r²SCAN run on Al7P5As2 (I-4m2) finished: E_f = -0.71 eV/atom
r²SCAN+rVV10 run on PtNi7Ge4 (P-3m1) finished: E_f = -0.26 eV/atom
LDA run on InAl3P3As (P3m1) (remark: doubtful: it includes the strain energy of another functional's geometry) finished: E_f = -0.45 eV/atom
PET-MAD-S 1.6 (machine-learned potential) run on Cd3HgSSe3 (P3m1) finished: E_f = -0.63 eV/atom
WC run on Pb2MoWO8 (I-4) (remark: doubtful: it includes the strain energy of another functional's geometry) finished: E_f = -1.89 eV/atom
MS1 run on TaGe2 (P6222) finished: E_f = -0.28 eV/atom
LDA run on Ca6As3P (Cm) (remark: doubtful: it includes the strain energy of another functional's geometry) finished: E_f = -1.26 eV/atom
PBEsol run on LaFeO3 (Imma) finished: E_f = -2.46 eV/atom; vs experiment: LaFeO3 (Pnma): formation enthalpy -1351 kJ/mol (compiled experimental thermochemistry)
rMS-RPBEl run on Lu2FeO4 (I4/mmm) finished: E_f = -2.29 eV/atom
BLYP run on CaMgTi2O6 (Pmn21) (remark: doubtful: it includes the strain energy of another functional's geometry) finished: E_f = -3.20 eV/atom
r²SCAN run on Al3HfRh8 (P3m1) finished: E_f = -0.33 eV/atom
optPBE-vdW run on In2Ga2PSb3 (R-3m) finished: E_f = 0.02 eV/atom
RPA@r²SCAN run on Hf2VNiSi4 (Pmm2) finished: E_f = -0.27 eV/atom
LDA run on InAlS2 (Pnma) (remark: doubtful: it includes the strain energy of another functional's geometry) finished: E_f = -0.84 eV/atom
PBEsol run on Zr3B2 (P4/mbm) finished: E_f = -0.50 eV/atom
MACE-MPA-0 (machine-learned potential) run on Sr2TaO4 (I4/mmm) finished: E_f = -2.97 eV/atom
PET-OMAD-S (machine-learned potential) run on LaZnAlGaGe (P4mm) finished: E_f = -0.44 eV/atom
r²SCAN+rVV10 run on Sc3Al2N5 (I-4m2) finished: E_f = -1.76 eV/atom
AM05 run on Y3PdAg2 (P4/mmm) (remark: doubtful: it includes the strain energy of another functional's geometry) finished: E_f = -0.49 eV/atom
PBEsol run on Ti2Nb2B3 (R-3m) finished: E_f = -0.31 eV/atom
r²SCAN+SOC run on Au3AgIn3Bi2 (C2221) (remark: doubtful: it includes the strain energy of another functional's geometry) finished: E_f = -0.09 eV/atom
r²SCAN run on PdNiGe2 (P4mm) finished: E_f = -0.22 eV/atom
PBEsol run on BaIn (Pm-3m) finished: E_f = -0.42 eV/atom
PET-OMat-S (machine-learned potential) run on Cs2InCl5 (P4/mmm) finished: E_f = -1.80 eV/atom
r²SCAN run on LaRhP (P63/mmc) finished: E_f = -1.38 eV/atom
r²SCAN run on Nb2CSe2 (R-3m) (remark: doubtful: it includes the strain energy of another functional's geometry) finished: E_f = -0.93 eV/atom
rVV10 run on Ti2MoTe6 (C2/m) finished: E_f = -0.41 eV/atom
rMS-RPBEl run on Ce2FeNiN (P4/mmm) finished: E_f = -0.41 eV/atom
r²SCAN run on Cs4Au2PBi (Amm2) finished: E_f = -0.57 eV/atom
r²SCAN run on Al5NAs2P2 (R3m) finished: E_f = -0.62 eV/atom
r²SCAN run on Mn6Al2BC (R-3m) finished: E_f = -0.20 eV/atom
HSE06 run on Zr2Fe8SiGe3 (Amm2), FM finished: E_f = -0.28 eV/atom